DFT results

TeO<sub>3</sub> (#167) was studied in r2SCAN+D4, where its formation energy per atom equals -0.99 eV atom⁻¹. Experiment gives it a formation enthalpy of -348 kJ/mol (298 K).
Within LDA, Si on the Sn site (SiSn) in NiAs-type CuSn (#194) (1 in every 16 substituted) (remark: doubtful: it includes the strain energy of another functional's geometry) is found to have a substitutional energy of 0.53 eV.
Zn on the Ga site (ZnGa) (site 1 of 4) in AlGa<sub>2</sub>NP<sub>2</sub> (#8) (1 in every 12 substituted) was studied in HSE06 (remark: doubtful: it includes the strain energy of another functional's geometry), where its substitutional energy equals 0.92 eV.
The (11-20) surface of ordered Cd<sub>0.5</sub>Zn<sub>0.5</sub>S<sub>0.75</sub>Te<sub>0.25</sub> (#160) (10.1 Å thick film) was studied in r2SCAN, where its average nearest-neighbor distance equals 2.417 angstrom, its extent of the slab's atomic coordinates along the surface normal equals 9.835 angstrom and its min. internuclear distance equals 2.250 angstrom.
A neutral Se antisite on the S site (SeS) in ordered CdS<sub>0.5</sub>Se<sub>0.5</sub> (#59) (32 atoms per supercell) was studied in r2SCAN0 (remark: doubtful), where its computed widest gap in the density of states around E<sub>F</sub> equals 1.552 eV and its computed highest occupied to lowest unoccupied eigenvalue gap equals 1.552 eV.
Within HSE06, La substituting for Sc in Sc3MoO6 (R-3) (1 in 12) is found to have a lattice parameter along the a axis of 8.996 angstrom, a unit-cell edge length c of 10.54 angstrom, a doped-site bond distance d<sub>avg</sub>, averaged over the 6 nearest neighbours of 2.360 angstrom and a volume change per atom of 2.725 %.
Within HSE06, the (010) surface of Pd<sub>4</sub>Pt<sub>3</sub>Hf (#71) (9.9 Å thick film) is found to have a DOS within ~0.2 eV of E<sub>F</sub> of 0.419 states/eV per atom.
Within optB88-vdW, an ultrathin sheet of AsP (#10) (2 monolayers) is found to have a CBM depth below vacuum of 4.24 eV.
Nb2WSi2 (P4/mbm) was studied in MACE-MPA-0 (machine-learned potential), where its atomic volume equals 15.2 Å^3/atom.
Cu<sub>6</sub>Ba<sub>3</sub>Si<sub>2</sub>Ge (#12) was studied in PBEsol, where its formation energy per atom equals -0.28 eV atom⁻¹.
Within LDA, an ultrathin sheet of CdTlFBr<sub>2</sub> (#11) (1L) is found to have a formation energy per atom of -1.46 eV atom⁻¹.
Within HSE06, W on the Ag site (WAg) in chalcopyrite AlAgS<sub>2</sub> (1 in every 8 substituted) is found to have a computed widest gap in the density of states around E<sub>F</sub> of 0.773 eV, a computed highest occupied to lowest unoccupied eigenvalue gap of 0.555 eV, a total magnetic moment per cell of 5 Bohr magnetons and a max. atomic spin moment m<sub>s</sub> of 2.809 Bohr magnetons. When undoped AlAgS2 (I-42d) is measured, the band gap is 3.13 eV (single crystal, room-temperature gap).
Within PBEsol, In<sub>4</sub>Rh<sub>2</sub>Ir (#166) is found to have a DOS within ~0.2 eV of E<sub>F</sub> of 0.507 states/eV per atom, a VRH shear modulus G of 56.06 GPa, an aggregate Young's modulus Y (VRH) of 149.2 GPa, a single-crystal elastic constant C11 of 235.0 GPa, a single-crystal elastic constant C12 of 119.5 GPa and a single-crystal elastic constant C13 of 94.19 GPa.
Within PBEsol, In<sub>4</sub>IrLa (#51) is found to have a lowest zone-center optical phonon frequency (negative if imaginary) of 50.47 cm^-1.
CrBO<sub>4</sub> (#82) was studied in N12, where its computed widest gap in the density of states around E<sub>F</sub> equals 1.512 eV and its computed highest occupied to lowest unoccupied eigenvalue gap equals 0.173 eV.
The (010) surface of Ti<sub>5</sub>ZrC<sub>6</sub> (#12) (13.9 Å thick film) was studied in r2SCAN+SOC, where its E<sub>vac</sub> − E<sub>F</sub> equals 4.08 eV.